Simulation summary

DFT-r2SCAN run on Heusler MnCo₂Si, (100) facet, 2 Co termination above MnSi finished: work function = 4.16 eV
DFT-r2SCAN run on Al0.969B0.031P in F-43m, random alloy finished: mixing energy = 20.8 meV/atom, interaction parameter = 1.397 eV per shared site, density = 2.36 g/cm³, volume above Vegard's law = 0.0 %
DFT-r2SCAN run on C, H migration by the interstitial mechanism, diamond-cubic, charge -1 finished: migration barrier (in all three dimensions) = 2.48 eV
DFT-r2SCAN run on beta-potassium chromate, (010) facet, O termination above K₂CrO₂ finished: surface energy = 0.32 J/m²
DD-RSH-CAM run on SnGa₄Sb₂Se in I4̄2m, nitrogen at the tin position (NSn) finished: transition level above valence band (+1/0) = 0.56 eV, transition level below conduction band (+1/0) = 0.18 eV, transition level above valence band (0/-1) = 0.74 eV, transition level below conduction band (0/-1) = 0.00 eV
r2SCAN with HSE06 band edges run on wolframite-type magnesium molybdate, molybdenum monovacancy (VMo) finished: unpaired electrons (charge -2) = 2, unpaired electrons (charge -3) = 1, unpaired electrons (charge -6) = 0.00
r2SCAN+U run on MoSn₂O₆ in P4₂/mnm, (101) facet, O termination above Sn, O, O and Mo finished: moment within spheres of topmost atoms (Mo) = 0.00 μB
DFT-r2SCAN run on Ho3GaO6 in Cmc21, (100) surface, ending in half a plane of O over Ho, half a plane of O and HoGaO2 finished: surface energy = 1.66 J/m²
DFT-r2SCAN run on FeNi8 in I4/mmm, (301) surface, ending in FeNi8 over FeNi8 finished: work function = 4.94 eV
r2SCAN+rVV10 run on Hg₄TeS₃ in Pmn2₁, (010) facet, Hg₂S₂ termination above Hg finished: tensile surface stress averaged over directions = -0.1 N/m
r2SCAN+rVV10 run on Al₂Ba₃Se₆ in C2/c, (001) facet, Ba termination above Se, from the bulk band edges finished: ionization potential = 5.15 eV
DFT-r2SCAN run on Rb6Si10O23 in Amm2 finished: volume = 15.8 Å³ per atom [lab value: volume 15.73 Å³/atom (diffraction)]